{"compound": "hexagonal Co3GeHf2", "space_group": "No. 194", "method": "DFT-r2SCAN", "formation energy per atom [eV/atom]": -0.41}
{"compound": "monoclinic Hf2N2O", "space_group": "No. 11", "method": "SevenNet-l3i5 (machine-learned potential)", "formation energy per atom [eV/atom]": -2.19}
{"compound": "monoclinic In6MnZr3", "space_group": "No. 6", "method": "DFT-r2SCAN", "formation energy per atom [eV/atom]": -0.31}
{"compound": "tetragonal C2CaCoFe", "space_group": "No. 119", "method": "DFT (LDA)", "remark": "doubtful: it includes the strain energy of another functional's geometry", "formation energy per atom [eV/atom]": -0.26}
{"compound": "monoclinic GaNi2P", "space_group": "No. 14", "method": "DFT-HSE06", "remark": "doubtful: it includes the strain energy of another functional's geometry", "formation energy per atom [eV/atom]": -0.52}
{"compound": "cubic As2Pt", "space_group": "No. 205", "method": "DFT-PBEsol", "formation energy per atom [eV/atom]": -0.55, "expt.": "formation enthalpy = -176 kJ/mol (give or take 0.051, at 298 K, from decomposition pressures by torsion effusion)"}
{"compound": "orthorhombic BaO6PbZr2", "space_group": "No. 44", "method": "DFT-r2SCAN", "formation energy per atom [eV/atom]": -3.20}
{"compound": "MgZr2N", "space_group": "R3m", "method": "PET-MAD-S 1.6 (machine-learned potential)", "formation energy per atom [eV/atom]": -0.99}
{"compound": "monoclinic Mo2Se6Ta", "space_group": "No. 8", "method": "MACE-MPA-0 (machine-learned potential)", "remark": "doubtful: it includes the strain energy of another functional's geometry", "formation energy per atom [eV/atom]": -0.70}
{"compound": "monoclinic Cd3Hg2Se2Te3", "space_group": "No. 8", "method": "PET-OMAD-S (machine-learned potential)", "formation energy per atom [eV/atom]": -0.32}
{"compound": "hexagonal CaMg3", "space_group": "No. 194", "method": "DFT-PBEsol", "formation energy per atom [eV/atom]": -0.06}
{"compound": "orthorhombic In2N5Y3", "space_group": "No. 71", "method": "DFT-r2SCAN", "formation energy per atom [eV/atom]": -1.13}
{"compound": "orthorhombic IrMn3Ti4", "space_group": "No. 47", "method": "DFT-PBEsol", "formation energy per atom [eV/atom]": -0.50}
{"compound": "Sc2Te3", "space_group": "R-3", "method": "DFT-PBEsol", "formation energy per atom [eV/atom]": -1.23}
{"compound": "orthorhombic In4S3Te", "space_group": "No. 42", "method": "DFT-r2SCAN", "formation energy per atom [eV/atom]": -0.52}
{"compound": "Ag2UF8", "space_group": "I4/mmm", "method": "DFT-PBEsol", "formation energy per atom [eV/atom]": -2.38}
{"compound": "monoclinic Al3Ga2P3Sb2", "space_group": "No. 8", "method": "MACE-MPA-0 (machine-learned potential)", "formation energy per atom [eV/atom]": -0.37}
{"compound": "Sr6Ca6SnSi5", "space_group": "P-6", "method": "GAM", "formation energy per atom [eV/atom]": 0.03}
{"compound": "orthorhombic FeMnMo2V4", "space_group": "No. 25", "method": "mBEEF", "remark": "doubtful: it includes the strain energy of another functional's geometry", "formation energy per atom [eV/atom]": -0.12}
{"compound": "La3Pd2Au3", "space_group": "Cmcm", "method": "WC", "remark": "doubtful: it includes the strain energy of another functional's geometry", "formation energy per atom [eV/atom]": -0.79}
{"compound": "rhombohedral AlGa3P2Sb2", "space_group": "No. 160", "method": "BEEF-vdW", "remark": "doubtful: it includes the strain energy of another functional's geometry", "formation energy per atom [eV/atom]": -0.21}
{"compound": "tetragonal AgPRuSr", "space_group": "No. 129", "method": "r2SCAN+rVV10", "remark": "doubtful: it includes the strain energy of another functional's geometry", "formation energy per atom [eV/atom]": -0.68}
{"compound": "AuCoS2", "space_group": "P63/mmc", "method": "DFT-PBEsol", "formation energy per atom [eV/atom]": -0.42}
{"compound": "Y2Pt2Sn", "space_group": "P4/mbm", "method": "r2SCAN+SOC", "formation energy per atom [eV/atom]": -1.19}
{"compound": "monoclinic Cd4S3Se2Zn", "space_group": "No. 5", "method": "DFT-PBEsol", "formation energy per atom [eV/atom]": -0.62}
{"compound": "tetragonal BaGe2Mg2", "space_group": "No. 139", "method": "DFT-HSE06", "remark": "doubtful: it includes the strain energy of another functional's geometry", "formation energy per atom [eV/atom]": -0.52}
{"compound": "rhombohedral BaGa2Ni", "space_group": "No. 166", "method": "WC", "remark": "doubtful: it includes the strain energy of another functional's geometry", "formation energy per atom [eV/atom]": -0.41}
{"compound": "hexagonal O2Si", "space_group": "No. 182", "method": "r2SCAN-L", "formation energy per atom [eV/atom]": -2.84, "expt.": "O2Si (α-quartz): formation enthalpy = -910.7 kJ/mol, or -3.146 eV/atom (298 K, assessed for consistency with phase equilibria)"}
{"compound": "monoclinic La5S3SeTl", "space_group": "No. 8", "method": "SOGGA", "formation energy per atom [eV/atom]": -1.75}
{"compound": "MoPt3", "space_group": "P63/mmc", "method": "MACE-MPA-0 (machine-learned potential)", "formation energy per atom [eV/atom]": -0.26}
{"compound": "rhombohedral Cl4HNa5", "space_group": "No. 166", "method": "PET-OMat-S+D3(BJ) (machine-learned potential)", "formation energy per atom [eV/atom]": -1.70}
{"compound": "monoclinic Cu3Pd4Sn2", "space_group": "No. 12", "method": "DFT-HSE06", "remark": "doubtful: it includes the strain energy of another functional's geometry", "formation energy per atom [eV/atom]": -0.48}